First-principles data

formula & symmetry & experimental value & method & mean atomic volume [Å³/atom] \\
\hline
Pr$_3$SbSe$_3$ & C2, #5 & - & r2SCAN+rVV10 & 27 \\
silver gold tantalum telluride (AgAu$_2$TaTe$_4$) & P$\bar{4}$2c, #112 & - & r2SCAN+rVV10 & 31 \\
WBS4 & P1 & - & HSE06+D3 & 20 \\
strontium copper protactinium oxide (Sr$_2$CuPaO$_6$) & P2$_1$/c, #14 & - & r²SCAN & 15 \\
La3ZnAlS7 & P63 & - & r2SCAN+rVV10 & 23 \\
tantalum aluminum boride (TaAlB$_4$) & Immm, #71 & - & r²SCAN & 9 \\
gadolinium gallium oxide (GdGaO$_3$) & Pnma, #62 & - & r²SCAN & 11 \\
In7As5Te3 & R3m & - & r2SCAN+rVV10 & 30 \\
Bi$_{26}$ThSe$_{19}$S$_3$ & R3, #146 & - & vdW-DF-cx & 30 \\
tetragonal YOCl & P4/nmm & volume 16.75 Å³/atom (diffraction) & r2SCAN+rVV10 & 17 \\
intermetallic Hf$_3$Os$_4$Ga$_2$ & I4/mmm, #139 & - & r²SCAN & 16 \\
InHf2NS2 & R-3m & - & r²SCAN & 19 \\
CuMgHgAlTe$_4$ & I$\bar{4}$, #82 & - & r²SCAN & 31 \\
BaLaAlTiO6 & P4/nmm & - & r²SCAN & 12 \\
Sc$_2$ZrTaReOs$_3$ & Pmm2, #25 & - & r²SCAN & 17 \\
zinc beryllium oxide (ZnBeO$_2$) & I$\bar{4}$2d, #122 & - & HSE06 & 9 \\
scandium copper germanide (Sc$_2$CuGe) & Amm2, #38 & - & r²SCAN & 19 \\
ZrSiBi & I4/mmm, #139 & - & r2SCAN+rVV10 & 21 \\
ordered Cs$_{1.75}$Li$_{0.25}$PtBr$_2$Cl$_4$ & Cmm2, #35 & - & HSEsol & 31 \\
AuGe$_{16}$F$_{31}$ & Pm, #6 & - & r2SCAN+rVV10 & 16 \\
plutonium sulfide (PuS$_2$) & P$\bar{3}$m1, #164 & - & r2SCAN+rVV10 & 27 \\
intermetallic Ba$_2$RuSn$_3$ & P$\bar{6}$2m, #189 & - & r²SCAN & 32 \\
zinc beryllium fluoride (ZnBeF$_4$) & P3$_1$21, #152 & - & r²SCAN & 13 \\
tungsten germanide (WGe) & P4/mmm, #123 & - & r²SCAN & 15 \\
TiFeSb & P42/mmc & - & r²SCAN & 18 \\
indium tantalum nitride (InTaN$_2$) & Pna2$_1$, #33 & - & r²SCAN & 21 \\
cobalt platinum hydride (CoPtH) & P4/mmm, #123 & - & r²SCAN & 10 \\
PdIn$_7$V$_7$O$_{28}$(SO$_4$) & P1, #1 & - & r2SCANh & 13 \\
CuGa$_2$AsS$_2$ & I$\bar{4}$m2, #119 & - & r²SCAN & 20 \\
RbGdO2 & R-3m & volume 17.79 Å³/atom (diffraction) & r2SCAN+rVV10 & 17 \\
PbCdTeO$_6$ & P$\bar{3}$1c, #163 & - & r²SCAN & 13 \\
Na$_2$Li$_2$Ru$_7$Ga$_2$Al$_6$ & Cmcm, #63 & - & r2SCAN+rVV10 & 16 \\